Formula & Symmetry & System & Functional & Remark & Result & experiment \\
\hline
M′-NdO₄Ta & - & - & HSE & 4f levels left out & computed direct band gap 5.96 eV & - \\
orthorhombic CdP₂ & - & - & HSE & - & computed direct band gap 2.41 eV; bandgap calculated with spin–orbit coupling (SOC) 2.11 eV; mass density 4.11 g/cm^3; decomposition energy ΔEd (compound minus competing phases) -58 meV atom⁻¹ & density 4.19 g/cm³ (α, single crystal, directly measured density); CdP2 (P43212): band gap 2.02 eV (single crystal, 293 K); CdP2 (phase not stated): band gap 2.02 eV \\
Ag₂GaInSe₂Te₂ & #5 & - & HSE & - & computed direct band gap 1.15 eV & - \\
wurtzite-derived N₃PZn₂ & - & - & r2SCAN+rVV10 & - & computed direct band gap 3.87 eV & - \\
barium calcium platinum oxide (Ba₂CaPt₃O₆) & #69 & - & HSE & - & computed direct band gap 2.30 eV & - \\
ordered HgTe₀.₂₅S₀.₇₅ & #31 & - & HSE & - & computed direct band gap 0.24 eV; bandgap calculated with spin–orbit coupling (SOC) 0.16 eV & - \\
BLi₃N₂ & #136 & - & HSE & - & computed direct band gap 5.25 eV & - \\
Na2PtSe2 & Cmc21 & - & HSE & - & computed direct band gap 2.37 eV; bandgap calculated with spin–orbit coupling (SOC) 1.80 eV & - \\
CoCs₃N₆O₁₂ & #202 & - & HSE & - & computed direct band gap 4.57 eV; bandgap calculated with spin–orbit coupling (SOC) 4.54 eV & - \\
Rb2IrF6 & P-3m1 & - & r²SCAN & - & computed direct band gap 0.63 eV & - \\
niobium oxide (NbO₂) & #14 & - & r²SCAN & - & computed direct band gap 0.81 eV & - \\
potassium lead oxide (K₂Pb₂O₃) & #199 & - & HSE & - & computed direct band gap 2.35 eV & - \\
RbLiS & P4/nmm & - & HSE & - & computed direct band gap 3.91 eV & - \\
GeO₅SrTi & #14 & - & HSE & - & computed direct band gap 4.87 eV; bandgap calculated with spin–orbit coupling (SOC) 4.75 eV; mass density 4.66 g/cm^3; decomposition energy ΔEd (compound minus competing phases) -22 meV atom⁻¹ & - \\
calcium zinc oxide (Ca₅ZnO₆) & #12 & - & HSE & - & computed direct band gap 5.22 eV & - \\
barium calcium molybdenum oxide (Ba₅CaMo₄O₁₈) & #5 & - & HSE & - & computed direct band gap 4.37 eV; bandgap calculated with spin–orbit coupling (SOC) 4.34 eV; mass density 5.64 g/cm^3; decomposition energy ΔEd (compound minus competing phases) 86 meV atom⁻¹ & - \\
AsInTeZn & #160 & - & HSE06+D3 & - & computed direct band gap 1.15 eV; bandgap calculated with spin–orbit coupling (SOC) 0.94 eV; mass density 5.78 g/cm^3; decomposition energy ΔEd (compound minus competing phases) 15 meV atom⁻¹ & - \\
α-GaO(OH) & Pnma & - & HSE & - & computed direct band gap 5.56 eV & GaO(OH) (α, orthorhombic, Pnma): optical gap 5.27 eV (direct allowed, sol-gel film on quartz annealed at 300 C, UV-VIS absorption) \\
La2Ti2O7 & Cmc21 & - & HSE & - & computed direct band gap 4.61 eV; bandgap calculated with spin–orbit coupling (SOC) 4.44 eV & La2Ti2O7 (monoclinic perovskite, P21): band gap 3.8 eV \\
RaTi2O5 & Pnma & - & HSE & - & computed direct band gap 5.13 eV; bandgap calculated with spin–orbit coupling (SOC) 4.96 eV; mass density 5.63 g/cm^3; decomposition energy ΔEd (compound minus competing phases) -24 meV atom⁻¹ & - \\
AgBO₄Zn₂ & #121 & - & r2SCANh & - & computed direct band gap 2.78 eV; bandgap calculated with spin–orbit coupling (SOC) 1.81 eV; mass density 6.31 g/cm^3; decomposition energy ΔEd (compound minus competing phases) 43 meV atom⁻¹ & - \\
CsSe₃Te & #14 & - & HSE & - & computed direct band gap 1.70 eV; bandgap calculated with spin–orbit coupling (SOC) 1.37 eV & - \\
FSeY & #63 & - & HSE & - & computed direct band gap 3.83 eV; bandgap calculated with spin–orbit coupling (SOC) 3.32 eV & - \\
rock-salt SSr & - & without spin polarization & r²SCAN & - & computed direct band gap 3.40 eV & SSr (NaCl structure, Fm-3m): smallest direct gap 4.83 eV (2 K, at X) \\